Computed values

RPBE//rev-vdW-DF2 predicts that the (10-11) surface of VSi2 (space group P6222) (outer planes as cut: Si2/Si/VSi/V at depths of 0.0/0.6/1.1/1.7 Å) (remark: not checked against measurements) has a work function of 4.89 eV. Experimentally, VSi2 (P6222) has a work function of 3.2 eV (298 K).
DFT-PBEsol gives the (7 7 -2) surface plane of tungsten (W) (space group Im-3m) (unreconstructed, vicinal to (110)) (remark: not checked against measurements) a work function of 4.61 eV.
optB88-vdW//rev-vdW-DF2 gives the (213) surface of niobium trialuminide (NbAl3) (space group I4/mmm) (outer planes as cut: Nb/Al/Al/Al at depths of 0.0/0.4/0.7/1.1 Å, axes: 3.8 × 3.8 × 8.6 Å) (remark: not checked against measurements) a work function of 4.02 eV.
DFT-PBEsol predicts that the (100) facet (Al termination) of ruthenium aluminide (RuAl) (space group Pm-3m) (unreconstructed) (remark: not checked against measurements) has a work function of 3.23 eV.
optB88-vdW//rev-vdW-DF2 gives the (010) surface of Rh2Si (space group Pnma) (axes: 5.5 × 3.9 × 7.4 Å) (remark: not checked against measurements) a work function of 5.07 eV.
RPBE//rev-vdW-DF2 predicts that the (011) surface of iridium monosilicide (IrSi) (space group Pnma) (outer planes as cut: Si2/Si2/Ir2/Ir2 at depths of 0.0/1.1/1.9/2.1 Å, axes: 5.6 × 3.3 × 6.3 Å) (remark: not checked against measurements) has a work function of 4.52 eV. In experiments on IrSi (Pnma), the work function is 5.08 eV (photoemission in UHV).
r²SCAN+rVV10 predicts that a two-monolayer pseudomorphic Pt film on Ru(0001) (remark: the added element's arrangement is assumed) has a work function of 5.85 eV.
r²SCAN+rVV10 on rescaled PBEsol geometries gives the (354) surface of copper (Cu) (space group Fm-3m) (unreconstructed, vicinal to (111)) (remark: not checked against measurements) a work function of 4.67 eV. As measured, Cu (Fm-3m) has a work function of 4.4 eV (clean surface).
RPBE//rev-vdW-DF2 gives the (10-11) surface of pentatitanium trisilicide (Ti5Si3) (space group P6_3/mcm) (outer planes as cut: Ti/Si/Ti2/Si at depths of 0.0/0.1/0.7/1.2 Å) (remark: not checked against measurements) a work function of 3.54 eV. In experiments on Ti5Si3 (P63/mcm), the work function is 3.71 eV.
r²SCAN+rVV10 predicts that Au-substituted Rh(111) with 25% Au in the first atomic layer (remark: the slab's magnetism may be an artefact; the added element's arrangement is assumed) has a work function of 5.29 eV.
r²SCAN+rVV10 on rescaled PBEsol geometries predicts that the (111) surface of cobalt disilicide (CoSi2) (fluorite structure, unreconstructed, terrace ending in a whole Si-Co-Si layer) (remark: not checked against measurements) has a work function of 5.29 eV.
RPBE//rev-vdW-DF2 gives CuAl(110) surface (space group C2/m) (outer planes as cut: Al/Cu/Al/Al at depths of 0.0/0.4/0.8/1.3 Å, axes: 12.1 × 4.1 × 6.9 Å) (remark: not checked against measurements; the surface reconstructs far from this termination) a work function of 4.30 eV.
LDA on rescaled PBEsol geometries predicts that the (557) surface of iridium (Ir) (space group Fm-3m) (unreconstructed, vicinal to (111)) (remark: not checked against measurements) has a work function of 5.72 eV. In experiments on Ir (fcc, Fm-3m), the work function is 5.3 eV (polycrystal).
DFT-r2SCAN gives the (310) surface of molybdenum (Mo) (space group Im-3m) (15.9 Å slab, relaxed in the 1×1 cell, cut between atomic planes 1.00 Å apart) (remark: r2SCAN probably overstates the clean faces' magnetism) a work function of 3.82 eV. Experiment gives it a work function of 4.13 eV ((310) face, relative to emitter average, field emission).
RPBE on rescaled PBEsol geometries predicts that the (5 4 -1) surface plane of tantalum metal (Ta) (space group Im-3m) (unreconstructed, vicinal to (110)) (remark: not checked against measurements) has a work function of 4.25 eV.
rev-vdW-DF2 gives the (101) surface of zirconium trialuminide (ZrAl3) (space group I4/mmm) (outer planes as cut: Zr/Al/Zr/Al at depths of 0.0/0.5/0.9/1.4 Å, axes: 4.0 × 4.0 × 17.3 Å) (remark: not checked against measurements) a work function of 3.59 eV. Experimentally, ZrAl3 (phase not stated) has a work function of 3.31 eV (1400 K, approximate).
optB88-vdW//rev-vdW-DF2 predicts that the (10-11) surface of tantalum disilicide (TaSi2) (space group P6_422) (outer planes as cut: Si/TaSi/Ta/TaSi at depths of 0.0/0.5/1.1/1.7 Å) (remark: not checked against measurements) has a work function of 4.74 eV. Experimentally, TaSi2 (P6222) has a work function of 4.71 eV (298 K).
rev-vdW-DF2 predicts that Ni2Al3(11-21) surface (space group P-3m1) (outer planes as cut: Al/Al/Ni/Al at depths of 0.0/0.6/0.9/1.2 Å, axes: 4.0 × 4.0 × 4.9 Å) (remark: not checked against measurements) has a work function of 4.33 eV.
rev-vdW-DF2 predicts that the (001) surface of NiSi (space group Pnma) (outer planes as cut: Si/Si/Ni/Ni at depths of 0.0/0.9/1.5/2.2 Å, axes: 5.2 × 3.4 × 5.6 Å) (remark: not checked against measurements) has a work function of 4.95 eV. When NiSi (Pnma) is measured, the work function is 4.84 eV (approximate value).
DFT-r2SCAN predicts that brittle cleavage along a (111) sheet of Ga solutes occupying Al lattice sites in aluminum (Al) (space group Fm-3m) (3.63 Ga per nm² or 1 per 4 primitive cells of the plane, neutral cell, cut between atomic planes 2.30 Å apart, with Ga on the relaxed surface after cleaving) has a work function (of the face with Ga) of 4.10 eV.
r²SCAN+rVV10//rev-vdW-DF2 gives the (110) surface of nickel disilicide (NiSi2) (space group Fm-3m) (remark: not checked against measurements) a work function of 4.72 eV. Experimentally, NiSi2 (Fm-3m) has a work function of 5.03 eV.
RPBE//rev-vdW-DF2 gives the (110) surface of PtSi (space group Pnma) (outer planes as cut: Pt2/Si/Si/Pt at depths of 0.0/0.6/1.0/1.5 Å, axes: 5.7 × 3.6 × 6.0 Å) (remark: not checked against measurements) a work function of 4.76 eV. Measurements on PtSi (Pnma) find a work function of 5.4 eV (300 K).
RPBE//rev-vdW-DF2 predicts that the (102) surface of Ni2Si (space group Pnma) (outer planes as cut: Si/Si/Si/Si at depths of 0.0/0.1/0.2/0.3 Å, axes: 5.0 × 3.7 × 7.0 Å) (remark: not checked against measurements) has a work function of 4.63 eV. In experiments on Ni2Si (Pnma), the work function is 4.9 eV.
RPBE//rev-vdW-DF2 predicts that the (110) surface of rhodium silicide (RhSi) (space group Pnma) (outer planes as cut: Si/Rh2/Si/Si at depths of 0.0/0.5/1.0/1.4 Å, axes: 5.6 × 3.1 × 6.4 Å) (remark: not checked against measurements) has a work function of 4.49 eV.